DFT results

beta-cuprous chloride / GGA-PBE / mean atomic volume 20.0 Å³ per atom; vs lab value: volume = 21.25 Å³/atom (diffraction)
GaAuSeTe in P4mm / GGA-PBEsol / mean atomic volume 24.9 Å³ per atom
AlZnCuFe in P4mm, at 8 gigapascals / GGA-PBE / mean atomic volume 12.2 Å³ per atom
ferrous oxide (FeO) in Fm-3m / MACE-MPA-0 (machine-learned potential) / mean atomic volume 11.1 Å³ per atom; vs lab value: volume = 10.12 Å³/atom (298 K, diffraction)